Computed values

crystal	space group	system	theory	remark	result	lab value
CoPdGe$_{2}$	#4	(100) surface plane, thickness t = 9.5 Å	GGA-PBEsol	-	surface energy 1.3 J m-2	-
Pt$_{2}$In$_{3}$Sn	#160	-	GGA-PBEsol	-	formation energy from the elements -0.4 eV per atom	-
In$_{3}$Sb$_{3}$SeS$_{8}$	#8	-	MACE-MPA-0+D3(BJ) (machine-learned potential)	-	average volume per atom 23 Å^3/atom	-
pyrite-type CdS$_{2}$	-	(001) surface plane, thickness t = 12.6 Å	GGA-PBEsol	doubtful: the k-points may have missed a band edge, or a crossing of bands	E$_{vac}$ − E$_{CBM}$ 3.8 eV	-
sphalerite zinc selenide	-	(110) surface plane, thickness t = 8.0 Å	PBE+D4	-	E$_{vac}$ − E$_{CBM}$ 3.7 eV	electron affinity 4.12 eV ((110) face, photoemission ionisation energy minus band gap)
1T-hafnium diselenide	#164	isolated sheet, 4-layer slab	PBE+rVV10L	-	E$_{vac}$ − E$_{CBM}$ 5.1 eV	-
W4S3Se5	P3m1	-	GGA-PBEsol	-	calculated largest energy gap near the Fermi level 0.676 eV; calculated E$_{LUMO}$ − E$_{HOMO}$ 0.676 eV	-
CdHgTe$_{2}$	#160	-	WC	-	calculated VBM–CBM gap 0.0 eV	-
W3MoO12	P4	-	HSE	-	calculated largest energy gap near the Fermi level 1.372 eV; calculated E$_{LUMO}$ − E$_{HOMO}$ 1.372 eV	-
Co$_{3}$PdGeSi$_{3}$	#146	lead substitutional on germanium, site fraction 1/4	r²SCAN	-	density of states within about 0.4 eV of the Fermi energy 0.366 states/eV per atom	-
delta′-niobium nitride	-	(10$\bar{1}$0) surface plane, thickness t = 7.7 Å	GGA-PBE	doubtful: it includes the strain energy of another functional's geometry	surface energy 2.1 J m-2	-
β-silicon nitride	#176	(0001) surface plane, thickness t = 7.3 Å	HSE06@PBE	-	calculated VBM–CBM gap 3.2 eV	bulk Si3N4 (amorphous): band gap 5.0 eV (stoichiometric)
ScInO$_{3}$	#12	-	MACE-MPA-0 (machine-learned potential)	-	isotropic shear modulus μ (Hill approximation) 46.94 GPa; polycrystalline Young's modulus (Hill) 126.0 GPa; ω$_{max}$(Γ) of the simulation cell 619.5 cm⁻¹; Poisson's ratio (Hill) 0.342; polycrystalline longitudinal sound velocity 6.065 km/s; transverse elastic wave velocity in the polycrystal 2.973 km/s	-
PtNiSi$_{2}$	#31	(100) surface plane, thickness t = 5.2 Å	PET-OMat-S (machine-learned potential)	-	surface energy 1.5 J m-2	-
Al2NP	C222	Se substituting for P, under +0.8% of biaxial strain in the (110) plane (on the ordered crystal's own axes), 1 in 8	PBE+D3(BJ)	doubtful: it includes the strain energy of another functional's geometry	energy of substitution -0.5 eV	-
GeSiO$_{4}$	#14	neutral silicon antisite on the germanium site, 36-atom cell, μ$_{i}$ = μ$_{i}$(pure element)	GGA-PBEsol	doubtful	energy of formation -2.8 eV	-
NbSi$_{3}$C$_{4}$	#156	neutral niobium self-interstitial, 32-atom cell, μ$_{i}$ = μ$_{i}$(pure element)	PET-OMat-S (machine-learned potential)	-	energy of formation 4.6 eV	-
WMoSe$_{2}$Te$_{2}$	#156	antimony substitutional on tungsten (next to 6 Se), 16.7% Sb doping	rVV10	doubtful	net magnetic moment of the simulation cell (spin only) 0.169 Bohr magnetons; largest local magnetic moment (spin contribution) 0.047 Bohr magnetons	-
indium monosulfide (InS)	#194	isolated sheet, 3-layer slab	PBE+D3(BJ)	-	energy of cleavage 0.3 J m-2	-
RbYCdAs$_{2}$	#36	(010) surface plane, thickness t = 7.5 Å	PBE0@PBE	-	calculated minimum direct band gap 1.718 eV	-
MnCu	#166	-	PET-MAD-S 1.6 (machine-learned potential)	-	average volume per atom 11 Å^3/atom	-
HfZrCSi	#26	-	r2SCAN+D3(BJ)	doubtful: it includes the strain energy of another functional's geometry	mixing energy relative to Zr$_{2}$CSi and Hf$_{2}$CSi in the Pmc21 structure -0.845 meV per atom	-
rutile tin dioxide	#136	neutral tin monovacancy, Sn-rich limit, 24-atom supercell	r2SCAN+rVV10	doubtful: it includes the strain energy of another functional's geometry	energy of formation 13.7 eV	-
CdZnTe2	R3m	neutral Cd-on-Te antisite (next to 3 Cd and 1 Zn), 28-atom cell, from the pure elements	PBE+D3(BJ)	doubtful: it includes the strain energy of another functional's geometry	energy of formation 3.1 eV	-
In$_{2}$SeS	#156	isolated sheet, 2-layer slab	HSE06@PBE	doubtful	E$_{vac}$ − E$_{CBM}$ 4.3 eV	-
α-germanium selenide	-	-	LDA	-	calculated minimum direct band gap 0.537 eV	smallest direct gap 1.15 eV (single crystal, room-temperature absorption)
MgZnScAl$_{3}$O$_{8}$	#160	-	SevenNet-l3i5 (machine-learned potential)	-	average volume per atom 10 Å^3/atom	-
tin nitride (Sn$_{3}$N$_{4}$)	#220	-	GGA-PBEsol	-	cell parameter a 7.428 Å; ρ 6.679 g cm⁻³; avg. NN distance r$_{NN}$ 2.058 Å; average distance d$_{avg}$ from Sn to the 4 nearest atoms 2.058 Å	Sn3N4 (γ, spinel, Fd-3m): density 7.42 g/cm³
CsKF$_{2}$	#123	(110) surface plane, thickness t = 8.6 Å	HSE06@PBE	-	calculated VBM–CBM gap 6.2 eV	-
Mo$_{4}$Se$_{7}$S	-	neutral molybdenum monovacancy (next to 6 Se) in a sheet, 36-atom host supercell	GGA-PBEsol	-	calculated largest energy gap near the Fermi level 0.813 eV; calculated E$_{LUMO}$ − E$_{HOMO}$ 0.000 eV	-
rock-salt MgS	Fm-3m	(001) surface, 7.8 Å film	GGA-PBEsol	-	surface energy 0.5 J m-2	-
zinc blende SiGe	-	-	GGA-PBE	-	average volume per atom 22 Å^3/atom	-